Tb2Mg [I4/mmm, No. 139] was studied in r²SCAN+rVV10, where its modulus of rigidity equals 22 GPa and its modulus of elasticity equals 55 GPa.

Within DFT (r2SCAN), CsK2Sc(PO4)2 [P-3m1, No. 164] is found to have a volume per atom of 14.7 Å3/atom. Experiment gives it a volume of 14.72 Å³/atom (293 K, diffraction).